{"compound": "CoPtPdNi", "space_group": "Pm", "system": "-0.5% biaxial strain in the (001) plane", "method": "PBEsol", "volume [Å³ per atom]": 13}
{"compound": "BaPdZnAs2", "space_group": "C2/m", "system": "+2.4% biaxial strain in the (001) plane", "method": "PET-OMAD-S (machine-learned potential)", "volume [Å³ per atom]": 22}
{"compound": "BaS2", "space_group": "C2/c", "system": "+6.75% shear strain between [100] and [010]", "method": "PBE", "remark": "doubtful", "hole mass (harmonic mean over directions) [m_e]": 1.452}
{"compound": "cubic SrHfO3", "space_group": "Pm-3m", "method": "PBEsol", "formation energy [eV per atom]": -3.4, "measured": "SrHfO3 (monoclinic): formation enthalpy = -3.787 eV/atom"}
{"compound": "TiO2", "space_group": "P6222", "method": "PBE", "density [g/cm³]": 2.191, "mean distance to the nearest neighbour [Å]": 1.822, "lattice constant a [Å]": 5.756, "lattice constant c [Å]": 6.327, "mean distance from the Ti site to its 4 nearest neighbours [Å]": 1.822, "measured": "TiO2 (phase not stated): density = 4.24 g/cm³ (given as specific gravity)"}
{"compound": "TaVN2", "space_group": "P-6", "system": "-0.75% uniaxial strain along [1-100]", "method": "r2SCAN", "mean transverse strain [%]": 0.196}
{"compound": "ordered Cd0.25Zn0.75S", "space_group": "P3m1", "method": "PET-MAD-S 1.6 (machine-learned potential)", "formation energy [eV per atom]": -1.0}
{"compound": "CdMnSSe", "space_group": "R3m", "method": "PBEsol", "remark": "not the ground state", "mean Fermi velocity [10⁵ m/s]": 3.323, "largest spin moment on one atom [μB]": 4.205}
{"compound": "PdSe2", "space_group": "Pa-3", "system": "started as Pbca", "method": "vdW-DF-C09", "formation energy [eV per atom]": -0.3}
{"compound": "Pd", "space_group": "Fm-3m", "method": "LDA", "bulk modulus [GPa]": 227, "measured": "bulk modulus = 195 GPa"}
{"compound": "BaSrSb4O12", "space_group": "P2/m", "method": "PBEsol", "volume [Å³ per atom]": 15}
{"compound": "mullite-type Bi2Al4O9", "system": "+1% biaxial strain in the (001) plane", "method": "PBEsol", "longest distance from Al to its first shell of neighbours [Å]": 1.960, "strain normal to the (001) plane [%]": -0.491}
{"compound": "VFe6Co5", "space_group": "Cmmm", "system": "+2.25% shear strain between [100] and [010]", "method": "PBE", "remark": "doubtful", "magnetic moment [μB per atom]": 1.9}
{"compound": "Li6CS", "space_group": "P-6m2", "method": "PET-OMat-S (machine-learned potential)", "bulk modulus [GPa]": 39}
{"compound": "MgZn2O3", "space_group": "Imm2", "system": "+3% biaxial strain in the (001) plane", "method": "PBE", "lattice constant a [Å]": 3.376, "lattice constant b [Å]": 10.09, "lattice constant c [Å]": 4.384, "density [g/cm³]": 4.515, "mean distance to the nearest neighbour [Å]": 2.001, "shortest distance from Mg to its first shell of neighbours [Å]": 1.993}
{"compound": "Al3NP2", "space_group": "P3m1", "method": "PET-OMat-S (machine-learned potential)", "lowest optical phonon at the zone centre (negative if imaginary) [cm⁻¹]": 90.25}
{"compound": "ordered InP0.5As0.5", "space_group": "Cm", "system": "+2% uniaxial strain along [100], other dimensions held", "method": "MACE-MPA-0 (machine-learned potential)", "energy relative to the unstrained cell [meV/atom]": 3.449, "uniaxial stress, positive in tension [GPa]": 1.919}
{"compound": "tetragonal PbTiO3", "space_group": "P4mm", "method": "revPBE+U", "theoretical band gap [eV]": 2.7}
{"compound": "Cu3CdGe4O8", "space_group": "Pm", "method": "PBE", "volume [Å³ per atom]": 17}
{"compound": "α-PbO", "system": "-1.5% biaxial strain in the (001) plane, other dimensions held", "method": "PET-OMat-S+D3(BJ) (machine-learned potential)", "lowest optical phonon at the zone centre (negative if imaginary) [cm⁻¹]": 80.88}
{"compound": "WO3", "space_group": "R-3c", "system": "on the lattice of TeO3", "method": "PBE0@PBE", "theoretical band gap [eV]": 3.7, "measured": "unstrained WO3 (phase not stated): band gap = 2.7 eV (indirect, approximate)"}
{"compound": "MgZn3O4", "space_group": "P3m1", "system": "+2.4% biaxial strain in the (0001) plane", "method": "PET-OMAD-S+D3(BJ) (machine-learned potential)", "volume [Å³ per atom]": 12}
{"compound": "TiGeO4", "space_group": "P21/c", "method": "SCAN", "theoretical band gap [eV]": 2.0}
{"compound": "ordered InP0.625As0.375", "space_group": "Pm", "method": "PET-OMat-S (machine-learned potential)", "formation energy [eV per atom]": -0.2}
{"compound": "WAl3N4", "space_group": "P-6m2", "system": "on the lattice of WMo3N4", "method": "PBE", "theoretical band gap [eV]": 0.0}
{"compound": "tetragonal SrTiO3", "space_group": "I4/mcm", "system": "+2% uniaxial strain along [001]", "method": "HSE06+D3(BJ)-ATM", "theoretical smallest direct gap [eV]": 3.501, "measured": "unstrained SrTiO3 (perovskite, I4/mcm): band gap = 3.26 eV (single crystal, 3 K, optical absorption)"}
{"compound": "Sb3N5", "space_group": "Cmcm", "system": "+1.2% uniaxial strain along [001]", "method": "PET-OMat-S (machine-learned potential)", "volume [Å³ per atom]": 14}
{"compound": "ordered In0.5Al0.5P0.5As0.5", "space_group": "Pmm2", "system": "at 2 GPa", "method": "HSE06@PBE", "theoretical smallest direct gap [eV]": 1.774}
{"compound": "cubic KGeI3", "method": "LDA", "theoretical smallest direct gap [eV]": 0.429}
{"compound": "NbTiMoN3", "space_group": "Amm2", "system": "+1.6% biaxial strain in the (001) plane", "method": "PET-OMat-S (machine-learned potential)", "energy relative to the unstrained cell [meV/atom]": 11.13, "mean in-plane stress, positive in tension [GPa]": 10.54}
{"compound": "SrCdO2", "space_group": "P4/mmm", "method": "PBE", "volume [Å³ per atom]": 16}
{"compound": "MoIrSi", "space_group": "F-43m", "system": "on the lattice of MoCoSi", "method": "PBE", "lowest optical phonon at the zone centre (negative if imaginary) [cm⁻¹]": 320.1}